DFT results

At the PBEsol level, a MgAu4CuAl2(10-10) slab in R-3m (6.4 Å slab) (remark: doubtful: the cells may differ in a second way, such as a distortion that only some of them made, so their differences needn't come from the stated change) shows a work function of 4.47 eV. According to HSE06, an orthorhombic perovskite YScO3(001) slab (5.4 Å slab) has a valence band maximum below the vacuum level of 6.71 eV. According to GFN1-xTB (tight binding), SnGeSiC7 in Cm has an effective mass of electrons of 0.78 m₀. According to r2SCAN, a TiFeP(10-10) slab in P-62m (5.1 Å slab) has a density of electronic states g(E) within roughly 0.2 eV on either side of the Fermi level of 0.778 states/eV per atom, a degree of spin polarisation around EF of -9.96 % and a maximum spin magnetic moment on a single atom of 2.762 μB. According to PBEsol, the Cd_Cu defect in Rb2CuTaSe4 in P-1 (on 1 of 4 sublattice sites) (remark: doubtful: it relaxed to a cell whose proportions differ from the given one's by over 8%) has a total magnetization of the cell of 1 μB and a maximum spin magnetic moment on a single atom of 0.189 μB. According to LDA, CeIrGe3 in I4mm has a density of electronic states g(E) within roughly 0.4 eV on either side of the Fermi level of 2.155 states/eV per atom, a degree of spin polarisation around EF of 39.39 % and a maximum spin magnetic moment on a single atom of 0.497 μB. As measured, it has an ordered moment of 0.62 μB (for Ce, 1.5 K, powder neutron diffraction). At the PBEsol level, a Sn5Se4(010) slab in P2_1/c (5.7 Å slab) shows a surface energy γ of 0.38 J/m^2. At the r2SCAN level, the Nb_Ta defect (site 1 of 2) in Ta4AlB10 in P6/mmm (dopant: Nb, 8.33%) shows a density of electronic states g(E) within roughly 0.4 eV on either side of the Fermi level of 0.241 states/eV per atom. According to PBEsol, a L21 ZrNi2In(110) slab (6.6 Å slab) has a computed band gap of 0.00 eV. According to vdW-DF2, a TiMn2Sb(110) slab in Fm-3m (6.4 Å slab) (remark: doubtful) has a density of electronic states g(E) within roughly 0.2 eV on either side of the Fermi level of 0.801 states/eV per atom, a degree of spin polarisation around EF of -34.97 % and a maximum spin magnetic moment on a single atom of 2.418 μB. According to LDA, the (11-20) surface of TlCrVI6 in P312 (3.5 Å film) (remark: doubtful: a label or description may not fit the structure that was computed) has a valence band maximum below the vacuum level of 4.95 eV. According to HSE06, a neutral Ge-on-In antisite (5-fold site) in In3GeO6 in Cmc21 (40-atom cell) has a density of electronic states g(E) within roughly 0.4 eV on either side of the Fermi level of 0.072 states/eV per atom. According to r2SCAN+SOC, a two-dimensional crystal of ordered HfS0.5Te1.5 in C2/m (3-layer slab) has a work function of 4.79 eV. According to r2SCAN, ordered In0.6Al0.1Ga0.3P in Pm has a directional harmonic mean hole mass ⟨1/mh*⟩⁻¹ of 0.217 m₀ and an enthalpy of mixing ΔH_mix from the R3m end members In3Al2P5 and In3Ga2P5 of 0.308 meV per atom. At the r2SCAN+D3(BJ)-ATM level, Br substituting for Se (site 5 of 5) in Ta2Pt2Se5Te3 in P3m1 (1 in 20) shows an energy of substitution of 0.08 eV. According to EAM (force field), Fe3Co2Ni5 in P3m1 has a second-order elastic constant C44 of 44.43 GPa and a Voigt-Reuss-Hill Poisson ratio ν_VRH of 0.337. According to HSE06, LaNi3PtGa6 in Amm2 has a volume per atom of 15.6 Å³/atom. At the HISS level, Y3Pt2Ni in P2_1/m shows a computed band gap of 0.00 eV. According to TASK, the Ge_Ga defect (site 2 of 2) in defect chalcopyrite MnGa2Se4 (dopant: Ge, 25%) has a total magnetization of the cell of 9.059 μB and a maximum spin magnetic moment on a single atom of 4.412 μB. According to PBEsol+DMFT, Ir substituting for Co (next to 12 Co) in Co7Ni in Fm-3m (3.57% Ir) has a largest persistent d-electron local moment in the paramagnet of 0.855 μB and a largest instantaneous d-shell moment m_inst of 1.644 μB. According to PBEsol, ordered Hf0.75Zr0.25Fe in P4/mmm has a density of electronic states g(E) within roughly 0.4 eV on either side of the Fermi level of 0.617 states/eV per atom. According to PBEsol, Mg25Mn2Se27 in Imm2 (close pair) has a total magnetization of the cell of 10 μB, a maximum spin magnetic moment on a single atom of 4.271 μB and a pair association energy (negative favors association) of 0.028 eV. At the r2SCAN level, the (010) surface of La8AgSn2 in C2/m (8.0 Å film) shows a mean NN distance of 3.260 Å, a distance between the top and bottom atomic planes of the slab of 5.505 Å and a shortest nearest-neighbor distance of 3.126 Å. At the Stillinger-Weber (force field) level, ordered ZnSe0.5Te0.5 in Cm shows a shear modulus (VRH average) of 31.48 GPa, an isotropic Young's modulus in the Voigt–Reuss–Hill (VRH) scheme of 82.75 GPa, a Voigt-Reuss-Hill Poisson ratio ν_VRH of 0.314, a longitudinal wave velocity of the polycrystalline aggregate of 4.609 km s⁻¹, a polycrystalline shear wave velocity of 2.399 km s⁻¹ and a Debye temperature from elastic constants of 271.2 K.